With PET-MAD-S 1.6+D3(BJ) (machine-learned potential), we obtain for C₄H₁₀N₂O₄ in Pccn (+1% equibiaxial strain in (010)) an atomic volume of 8.5 Å3/atom. Experiment gives unstrained C4H10N2O4 (Pccn) a volume of 8.60 Å³/atom (293 K, diffraction).

Calculations on La₄ScGa₃O₁₂ in P1̄ (lattice fixed to that of La₄AlGa₃O₁₂) with HSE06 yield an elastic Debye temperature θD of 543.3 K.

Calculations on Bi3SbSeTe5 in Pm (-0.5% biaxial strain in the (001) plane) with HSE06+D3 yield an a-axis length of 7.420 Å, a b-axis lattice constant of 4.285 Å, a cell length c of 10.63 Å, a calculated density of 7.405 g/cm3, a mean nearest-neighbour (NN) spacing of 3.012 Å and a shortest bond length from Sb to its first coordination sphere of 2.935 Å.

Calculations on C₂₄H₂₀Si in P4̄2₁c (+0.5% equibiaxial strain in (110)) with r2SCAN50 yield a computed energy gap of 7.53 eV.

With LDA, we obtain for C₂H₇N₃O₂ in P1̄ (at 4 GPa) a hole effective mass (harmonic mean over directions) of 2.584 m0.

Calculations on MnPdPtO₆ in P3̄1c (ferromagnetic (0001) planes stacked antiferromagnetically) with r2SCAN+rVV10 yield an a-axis length of 5.225 Å, a cell length c of 8.414 Å, a calculated density of 7.554 g/cm3 and a mean nearest-neighbour (NN) spacing of 1.947 Å.

With r2SCAN, we obtain for TiNb₁₁ in Immm an atomic volume of 17.9 Å3/atom.

Calculations on S in I4/mmm (at 1 GPa) with LDA (remark: without LO-TO splitting) yield a highest-frequency Γ mode without LO–TO splitting of 732 1/cm. Experiment gives S (Fddd) at ambient pressure a highest zone-centre phonon of 477 cm⁻¹ (the highest of the modes with A_g symmetry, below 20 K, by vibrational spectroscopy).

With r2SCAN, we obtain for BaEuIrZn₆ in P3m1 (lattice fixed to that of BaCaIrZn₆) a magnetization M of 0.79 μ_B/atom.

With PBEsol, we obtain for UCoSn₅ in P4/mmm (remark: doubtful) a magnetization M of 0.33 μ_B/atom.

With AM05, we obtain for Ca4Bi2O in I4/mmm (+3% biaxial strain in the (100) plane) a conduction-band effective mass of 0.20 m0.

Calculations on Co₄CdIn₃ in P4/mmm with PET-OMat-S (machine-learned potential) yield a ΔEf of 0.19 eV per atom.

With rev-vdW-DF2, we obtain for Ru₃Te₄ in R3̄m (lattice fixed to that of Pt₃Te₄) an average DOS within approximately ±0.2 eV of the Fermi level of 0.880 states/eV per atom.

Calculations on FeGa₂Al₆ in P6̄2m with PBEsol yield a magnetization M of 0.04 μ_B/atom.

With PBEsol, we obtain for Ni9AuSn2 in P4/mmm a ΔEf of -0.10 eV per atom.

Calculations on Sr₆ZnIn in Cmmm with SevenNet-l3i5 (machine-learned potential) yield a ΔEf of -0.16 eV per atom.